| crystal | space group | system | theory | remark | result | experimental value |
|---|---|---|---|---|---|---|
| open-framework Si (Si24) | Cmcm | -2.25% biaxial strain in the (001) plane, other dimensions held | SCC-DFTB (tight binding) | - | lowest q = 0 optical phonon frequency ν$_{opt}$ (minus sign if imaginary) 57.87 1/cm | - |
| CoNi$_{3}$SiPb$_{3}$ | Pm | on the lattice of CoNi3SiGe3 | PBE | - | mean density of states in a window of roughly ±0.2 eV centred on E$_{F}$ 0.288 states/eV per atom | - |
| Janus SnSSe | P3m1 | - | GW (G0W0 from LDA) | - | calculated VBM–CBM gap 1.15 eV | SnSSe (alloy, P-3m1): band gap = 1.59 eV (nanostructure, diffuse reflectance) |
| EuGd2S4 | I-42d | - | PBE+U | - | V/N 22.3 A^3/atom | - |
| In4PBi3 | Amm2 | - | PBE | - | mean density of states in a window of roughly ±0.2 eV centred on E$_{F}$ 0.432 states/eV per atom | - |
| CuSnO2 | - | sheet, +1.6% biaxial strain in its plane | PBEsol | - | work function 5.22 eV | - |
| AlB$_{5}$P$_{6}$ | P$\bar{6}$m2 | - | PBE+D3(BJ) | - | formation energy 0.35 eV/atom | - |
| ordered Sn$_{0.5}$Ge$_{0.5}$ | P6$_{3}$/mmc | - | r2SCAN+D3(BJ) | - | mean density of states in a window of roughly ±0.2 eV centred on E$_{F}$ 0.484 states/eV per atom; average Fermi velocity 10.46 10⁵ m/s | - |
| ZrSnS4 | - | sheet, +0.8% uniaxial strain in its plane, at right angles to a shortest lattice vector | r²SCAN | - | IP 6.92 eV | - |
| Ga$_{3}$Y$_{4}$BN$_{8}$ | Pm | - | PET-OMat-S (machine-learned potential) | - | V/N 14.8 A^3/atom | - |
| AgCu2Sn | F-43m | - | PBE | - | mean density of states in a window of roughly ±0.2 eV centred on E$_{F}$ 0.227 states/eV per atom; average Fermi velocity 11.63 10⁵ m/s | - |
| HfGeSi$_{2}$O$_{8}$ | P222$_{1}$ | - | MACE-MPA-0 (machine-learned potential) | - | formation energy -2.64 eV/atom | - |
| Li2AgPb | F-43m | - | rev-vdW-DF2 | - | elastic modulus C$_{44}$ 33.01 GPa; ν (Hill average) 0.325 | - |
| BiCo$_{2}$AuO$_{4}$ | C2/m | -2% biaxial strain in the (001) plane | PBEsol | - | mean density of states in a window of roughly ±0.2 eV centred on E$_{F}$ 0.320 states/eV per atom; direction-averaged in-plane stress σ$_{ip}$ (positive for tension) -6.009 GPa | - |
| wurtzite AlAs | - | +0.75% uniaxial strain along [1-100] | GFN1-xTB (tight binding) | - | energy relative to the unstrained structure 0.297 meV per atom; applied uniaxial stress (σ > 0 for tension) 0.594 GPa | - |
| V3Mn3Sn2 | Pm | - | PBE | doubtful | total magnetic moment per atom 0.58 Bohr magnetons per atom | - |